Simulation summary

rock salt KCl in Fm3̄m by r²SCAN+D3(BJ) -> computed smallest direct gap 5.943 eV; vs measured: band gap = 8.7 eV (single crystal, direct)
zinc blende GaSb in F4̄3m by MS2 -> computed smallest direct gap 0.437 eV; vs measured: band gap = 0.67 eV (298 K)
rock salt NaF, 4.5 GPa by PBEsol -> computed smallest direct gap 6.595 eV; vs measured: NaF (Fm-3m) at ambient pressure: band gap = 11.5 eV (approximate value)
CdCl2-type CdBr2 in R-3m by HSE06@PBE -> computed smallest direct gap 3.962 eV; vs measured: band gap = 4.5 eV
diamond cubic Si by LDA (VWN) -> computed smallest direct gap 2.528 eV; vs measured: smallest direct gap = 3.4 eV (298 K, at Γ)
rock salt CaS, +2.4% (001) biaxial strain, out-of-plane dimension fixed by LDA -> computed smallest direct gap 2.940 eV; vs measured: unstrained CaS (NaCl type, Fm-3m): smallest direct gap = 5.34 eV (single crystal, 2 K, direct gap at X point)
tetragonal YGaN₂ in P4̄m2, 5 GPa by LDA -> computed smallest direct gap 1.808 eV
trigonal InAlPAs in P3m1, -0.75% biaxial strain parallel to (0001) by r²SCAN+rVV10 -> computed smallest direct gap 1.757 eV
HfSiS4 in I41/amd by r2SCAN -> computed smallest direct gap 2.252 eV
β-SiC, +2% uniaxial deformation along [001] by GW (G₀W₀@PBE) -> computed smallest direct gap 5.572 eV; vs measured: unstrained SiC (3C, F-43m): smallest direct gap = 6.0 eV (298 K)
cubic BaSnO₃, 20 GPa by GW (G₀W₀@PBE) -> computed smallest direct gap 4.325 eV; vs measured: BaSnO3 (cubic perovskite, Pm-3m) at ambient pressure: smallest direct gap = 3.57 eV (single crystal, 300 K, STEM-EELS)
zinc blende GaP in F4̄3m by r2SCAN -> computed smallest direct gap 2.280 eV; vs measured: smallest direct gap = 2.88 eV